According to PBE, Co (Fm-3m) has a density of states within about 0.2 eV of the Fermi energy of 1.163 states/eV per atom, a ⟨vF⟩ of 3.775 10⁵ m/s, an electron spin polarization in an energy window around EF of -73.83 %, a G_VRH of 103.0 GPa, a Young's modulus (Voigt–Reuss–Hill average) of 264.7 GPa and a C11 of 289.2 GPa. Measurements on Co (Fm-3m) find a Young's modulus of 199.7 GPa (β (fcc), 298 K) and a C11 of 225 GPa (298 K). Measurements on Co (P63/mmc) find a shear modulus of 76.532 GPa. At the PBE level, B2 AuMg (Pm-3m) (under uniaxial strain of +3.6% in the [001] direction, other dimensions fixed) shows an average distance from each atom to its closest neighbor of 2.895 Å, a minimum first-shell distance around Au of 2.895 Å and a longest center-to-vertex distance in the Au coordination polyhedron of 2.895 Å. According to PET-MAD-S 1.6 (machine-learned potential), ordered Mg0.75Zn0.25O (Pm-3m) ((001) biaxial strain, ε = +0.8%) has an elastic strain energy of 1.160 meV/atom and an average in-plane stress (tensile positive) of 2.409 GPa. According to MACE-MPA-0 (machine-learned potential), BeHgZn2S4 (P3m1) has a softest optical mode frequency at q = 0 (negative if unstable) of 36.94 cm-1.